Simulation summary

Zr2Ru2AsP (P-6, #174) | MACE-MPA-0 (machine-learned potential) | lowest optical phonon at the zone centre (negative if imaginary) 77.64 cm⁻¹
Ge2SSe (R-3m) | GGA-PBE | volume 21.4 Å³/atom
HfZr2O6 (P-3m1, #164), under 8 GPa pressure | GGA-PBE | calculated smallest direct gap 3.827 eV
rock-salt YbSe (Fm-3m), +3% biaxial strain in the (001) plane | HSE (remark: 4f levels left out) | calculated smallest direct gap 3.670 eV
GaAlP2 (P3m1, #156) | GGA-PBE | volume 21.1 Å³/atom
Sc3InN4 (Pmmm, #47) | HSEsol | calculated smallest direct gap 1.743 eV
Si2N2O (Cmc21), +1% uniaxial strain along [010] | GGA-PBE | static dielectric constant 6.3 [observed: unstrained Si2N2O (Cmc21): static permittivity = 6.17 (dielectric measurement at 1 MHz)]
GePbCSn (P-4m2, #115), -2.4% (001) biaxial strain, out-of-plane dimension fixed | PBE+D3(BJ) (remark: doubtful) | density of states within about 0.2 eV of the Fermi level 0.206 states/eV per atom | energy relative to the unstrained cell 12.73 meV/atom